First-principles data

DFT-LDA predicts that HfSSe in P3m1, #156 (remark: doubtful: the gap is so narrow that the bands may be crossed or inverted) has a calculated band-gap energy of 0.14 eV.

GGA-PBE predicts that CoNiSi2 in Pmc2_1, #26 ((010)-plane biaxial strain: +1.5%) has a volume per atom of 12.2 Å³/atom.

GGA-PBEsol gives Hf2O8TiW in Pmmm, #47 (uniaxially strained by +0.8% along [100]) a net magnetization of 0.08 Bohr magnetons per atom.

PET-OMat-S (machine-learned potential) gives Bi2FeO6Ru in Pmm2, #25 (remark: doubtful: it relaxed to a cell whose proportions differ from the given one's by over 8%) a softest optical mode frequency at q = 0 (negative if unstable) of -88.15 cm^-1.

GGA-PBEsol gives HfZrGe2O8 in C2/m (on the lattice of HfZrTi2O8) a hole effective mass (harmonic mean over directions) of 1.028 m₀.

HSE predicts that AlInNSb in R3m, #160 has a calculated band-gap energy of 0.00 eV.

DFT-LDA gives ordered Na0.5Li0.5S in P6_3/mmc, #194 a softest optical mode frequency at q = 0 (negative if unstable) of 38.07 cm^-1.

GGA-PBEsol predicts that ordered Ta0.5Nb0.5P in Pmm2, #25 (remark: doubtful: it includes the strain energy of another functional's geometry) has an enthalpy of formation of -1.06 eV per atom.

B3LYP predicts that löllingite (As2Fe) has a calculated band-gap energy of 1.70 eV. In experiments on it, the band gap is 0.2 eV (marcasite).

GGA-PBEsol gives wurtzite CdSe in P6_3mc, #186 an elastic modulus C33 of 82.38 GPa, an elastic modulus C44 of 12.69 GPa, a polycrystalline Poisson's ratio ν (Hill average) of 0.370, a longitudinal sound velocity vl (polycrystalline) of 3.576 km s⁻¹, a transverse elastic wave velocity in the polycrystal of 1.623 km s⁻¹ and a Debye characteristic temperature from elastic data of 178.8 K. As measured, it has a C33 of 83.6 GPa (hexagonal), a C44 of 13 GPa, a Poisson's ratio of 0.37, a longitudinal speed of sound of 3.68 km/s (polycrystal, 295 K, ultrasonic pulse-echo), a transverse speed of sound of 1540 m/s (hexagonal, class 6mm, piezoelectrically stiffened shear mode v4D) and a Debye temperature of 180 K.

PET-OMat-S (machine-learned potential) gives GeNiPdSi in Pmc2_1, #26 a volume per atom of 14.4 Å³/atom.

GGA-PBE predicts that δ1-MoN has a volume per atom of 10.2 Å³/atom. In experiments on MoN (P63mc), the volume is 10.01 Å³/atom (diffraction).